First-principles data

crystal & space group & system & functional & atomic volume [Å³/atom] & lab value \\
\hline
Ga3AlN4 & Cm & - & GFN1-xTB (tight binding) & 12.8 & - \\
8H-ZnS & P63mc & started as P63mc (form 1) & Stillinger-Weber (force field) & 19.7 & volume = 19.71 Å³/atom (8-layer polytype, diffraction) \\
LuPtSn & P-62m & +3% biaxial strain in the (0001) plane & r2SCAN & 21.2 & - \\
Sr2NCl & R-3m & - & PBE & 23.6 & volume = 22.81 Å³/atom (diffraction) \\